First-principles data

Crystal & Symmetry & System & Method & Remark & Electron affinity χ [eV] & observed \\
\hline
Cu$_{3}$VTe$_{3}$S(02-21) & R3m & Cu-terminated, with 2 Cu beneath, from the bulk band edges & DFT-r2SCAN & - & 4.79 & - \\
Y$_{2}$MgHfO$_{6}$(10-1) & P2$_{1}$/c & terminated by 2 O, with O beneath, from the bulk band edges & DFT-HSE06 & - & 0.57 & - \\
tribarium tungstate (Ba$_{3}$WO$_{6}$) & R-3 & (01-12)-oriented surface, Ba-terminated, with BaO$_{2}$ beneath, from the bulk band edges & DFT-HSE06 & - & 0.21 & - \\
rock-salt sodium bromide(110) & Fm-3m & terminated by a half layer of NaBr, with NaBr beneath, from the bulk band edges & r²SCAN+rVV10 & - & 1.62 & NaBr (Fm-3m): electron affinity = 0.4 eV (experimental parameter quoted from the review by Poole et al.) \\
ordered Hg$_{0.25}$Cd$_{0.75}$Te(210) & P-43m & terminated by Hg (out of HgCd), with a half layer of Te, a half layer of Cd and 2 Te beneath, from the bulk band edges & DFT-HSE06 & - & 4.25 & - \\
Rb$_{2}$PdSe$_{2}$(001) & Immm & Rb-terminated, with PdSe$_{2}$ beneath, from the bulk band edges & DFT-HSE06 & - & 0.88 & - \\
Bi$_{3}$AsS$_{6}$(001) & P2$_{1}$/m & S-terminated, with Bi and S beneath, from the bulk band edges & r²SCAN+rVV10 & - & 4.83 & - \\
B1 strontium telluride(210) & - & terminated by a half layer of SrTe, with SrTe beneath, from the bulk band edges & DFT-HSE06 & - & 2.48 & SrTe (Fm-3m): electron affinity = 2.4 eV (temperature dependence of conductivity and thermionic emission) \\
gadolinium aluminate (GdAlO$_{3}$) & Imma & (110)-oriented surface, terminated by a half layer of GdO, with O beneath, from the bulk band edges & DFT-HSE06 & - & 1.41 & - \\
K2Na2IrO4 & P21/c & (010) surface, ending in 2 O over 2 Na, from the bulk band edges & DFT-r2SCAN & - & 2.46 & - \\
CdAlSbS & R3m & (11-20) surface, ending in CdAlSbS over CdAlSbS, from the bulk band edges & r²SCAN+rVV10 & - & 4.46 & - \\
LiSrP$_{3}$O$_{9}$(001) & P-1 & O-terminated, with P, O, O and 2 O beneath, from the bulk band edges & DFT-HSE06 & - & 3.25 & - \\
Rb3Sb2Br9 & P-3m1 & (10-12) surface, ending in half a plane of Br over Sb, from the bulk band edges & DFT-HSE06 & - & 3.77 & - \\
half-Heusler yttrium platinum antimonide(100) & - & terminated by a half layer of Pt, with YSb beneath, from the bulk band edges & DFT-r2SCAN & - & 3.43 & - \\
Sr4ZrTi3O12 & P4/mmm & (001) surface, ending in ZrO2 over SrO, from the bulk band edges & DFT-HSE06 & - & 2.30 & - \\
12R-Cs$_{2}$NaCrF$_{6}$(0001) & - & terminated by a half layer of Na, with CsF$_{3}$ beneath, from the bulk band edges & r²SCAN+U & - & -0.33 & - \\
KPrF4 & Pnma & (101) surface, ending in F over half a plane of F, K, half a plane of F and Pr, from the bulk band edges & DFT-HSE06 & 4f levels left out & -0.06 & - \\
Pr$_{3}$NbO$_{4}$Cl$_{6}$(11-20) & P6$_{3}$/m & terminated by Cl (out of OCl), with Cl, Cl, Cl (out of PrCl), Pr (out of PrCl), Pr, O (out of OCl) and OCl beneath, from the bulk band edges & DFT-r2SCAN & 4f levels left out & 5.15 & - \\
Ba$_{3}$Ti$_{2}$O$_{7}$(110) & Fmm2 & terminated by a half layer of O, with BaO, a half layer of O and Ti beneath, from the bulk band edges & DFT-HSE06 & - & 2.31 & - \\
Ag$_{2}$Cr$_{2}$GeS$_{6}$(010) & C2/m & terminated by a half layer of GeS$_{2}$, with AgCr beneath, from the bulk band edges & DFT-HSE06 & - & 4.69 & - \\
KAlTe$_{2}$(110) & I4/mcm & terminated by a half layer of K, with Te beneath, from the bulk band edges & r²SCAN+rVV10 & - & 1.32 & - \\
LuCu2O4 & C2/c & (111) surface, ending in O over LuO, from the bulk band edges & DFT-HSE06 & - & 4.61 & - \\
Sr$_{3}$Cu$_{2}$Fe$_{2}$O$_{5}$S$_{2}$(101) & I4/mmm & terminated by a half layer of Sr, with O beneath, from the bulk band edges & DFT-r2SCAN & - & 2.28 & - \\
Cu$_{2}$HgO$_{4}$(001) & I4$_{1}$/amd & terminated by a half layer of Hg, with 2 O beneath, from the bulk band edges & DFT-HSE06 & - & 4.59 & - \\
La$_{2}$TiVO$_{6}$(010) & P2$_{1}$/c & O-terminated, with O and La beneath, from the bulk band edges & r²SCAN+U & - & 2.45 & - \\
HfSi2O6 & C2/c & (11-1) surface, ending in O over Si, from the bulk band edges & DFT-HSE06 & - & 2.11 & - \\
ordered W$_{0.5}$Mo$_{0.5}$S$_{2}$(0001) & P-3m1 & S-terminated, with Mo, S, S and W beneath, from the bulk band edges & r²SCAN+rVV10 & - & 4.40 & - \\
BaCuTe$_{2}$O$_{7}$(010) & Ama2 & terminated by a half layer of O, with O beneath, from the bulk band edges & DFT-HSE06 & - & 5.08 & - \\
MoSb$_{2}$O$_{6}$(001) & P-1 & terminated by 4 O, with 4 Sb beneath, from the bulk band edges & DFT-r2SCAN & - & 5.44 & - \\
diopside-type CaMgGe$_{2}$O$_{6}$(110) & - & O-terminated, with Ca beneath, from the bulk band edges & DFT-HSE06 & - & 2.76 & - \\
yttrium indium oxide (YInO$_{3}$) & P6$_{3}$cm & (10-10)-oriented surface, O-terminated, with YInO, O and YInO$_{3}$ beneath, from the bulk band edges & DFT-HSE06 & - & 2.64 & - \\
ordered GaSb$_{0.75}$As$_{0.25}$(110) & I-42m & Ga-terminated, with 2 Sb beneath, from the bulk band edges & DFT-HSE06 & - & 4.04 & - \\